Calculated properties

InSbTe2 (Imma) was studied in PET-OMAD-S (machine-learned potential), where its transverse speed of sound in a polycrystal equals 1.628 km/s and its elastic Debye temperature equals 174.6 K. Within GGA-PBEsol, B2PAs (R3m) (remark: without LO-TO splitting) is found to have a top optical phonon of 774 cm-1. Within HSE06, NiMoO3 (R-3) (remark: doubtful: it includes the strain energy of another functional's geometry) is found to have an energy of formation of -1.59 eV/atom. RuCo2GeSi2 (Amm2) was studied in GGA-PBEsol, where its density of states within about 0.2 eV of the Fermi level equals 0.609 states/eV per atom, its spin polarisation near the Fermi level equals -30.17 % and its largest spin moment on one atom equals 0.673 μB. Sr2Mn4Si3Ge (Amm2) (external pressure of 8 GPa) was studied in SevenNet-0 (machine-learned potential), where its volume equals 16.5 Å³/atom. Within r2SCAN+D3(BJ), Nb2WHfO8 (Cmmm) is found to have a volume of 11.8 Å³/atom. TiPd7 (P-6m2) was studied in AM05 (remark: doubtful: it includes the strain energy of another functional's geometry), where its energy of formation equals -0.33 eV/atom. Within r2SCAN+SOC, Ce2Ru2Al2C (C2/m) (ε_[100] = -1.5%, uniaxial) is found to have a net moment of 0.22 μB/atom. PbCu3Te2Se2 (Fmm2) was studied in HSE06, where its volume equals 25.8 Å³/atom. Within r²SCAN, In2AsP (Imm2) is found to have a volume of 21.9 Å³/atom. Within GGA-PBEsol, La2Nb2SiO9 (C2/m) is found to have an energy of formation of -3.09 eV/atom. Within GGA-PBEsol, beta-Pu2O3 (ε_[11-20] = +2.4%, uniaxial) is found to have a largest spin moment on one atom of 4.185 μB, an energy relative to the unstrained cell of 2.723 meV/atom and a uniaxial stress, positive in tension of 2.571 GPa. When unstrained Pu2O3 (β, hexagonal La2O3 type, P-3m1) is measured, the ordered moment is 0.85 μB (for Pu). Sc5Mn4Pd (P4/mmm) was studied in GGA-PBEsol, where its volume equals 16.0 Å³/atom. Within r2SCAN+D3(BJ), C8H12 (C2/c) (external pressure of 2 GPa) is found to have a calculated smallest direct gap of 6.333 eV. double perovskite Ba2FeMoO6 (Fm-3m) (-0.8% biaxial strain in the (110) plane) was studied in GGA-PBEsol, where its volume equals 12.7 Å³/atom. Measurements on unstrained Ba2FeMoO6 (Fm-3m) find a volume of 13.13 Å³/atom (diffraction). Within GAM, bilayer nickelate La3Ni2O6 (-1.2% equibiaxial strain in (001)) is found to have a density of states within about 0.4 eV of the Fermi level of 0.512 states/eV per atom. TaW2SiMo2 (I4/mmm) was studied in r²SCAN, where its density equals 13.68 g/cm³, its mean distance to the nearest neighbour equals 2.693 Å, its lattice constant a equals 4.476 Å, its lattice constant c equals 18.63 Å and its mean distance from the Si site to its 8 nearest neighbours equals 2.705 Å. Within rMS-RPBEl, ScRuZn5 (P4/mmm) is found to have an energy of formation of -0.10 eV/atom. NaUO4 (R-3m) (+2.4% equibiaxial strain in (0001)) was studied in r²SCAN, where its density of states within about 0.2 eV of the Fermi level equals 0.398 states/eV per atom, its energy relative to the unstrained cell equals 13.08 meV/atom and its mean in-plane stress, positive in tension equals 6.221 GPa. Within LDA, C18H10Te2 (P21/c) is found to have a volume of 10.7 Å³/atom. Within GGA-PBEsol, La2AuCdSi2 (P-6m2) is found to have a volume of 23.4 Å³/atom. Within PET-MAD-S 1.6 (machine-learned potential), MgHg3Se4 (C2/m) is found to have an energy of formation of -0.44 eV/atom. Hg2Mg4S3Se3 (P3m1) was studied in r²SCAN, where its mean electron mass equals 0.17 m_e. Within r²SCAN, NiGeO2 (P1) (at 4 GPa) is found to have a volume of 10.3 Å³/atom.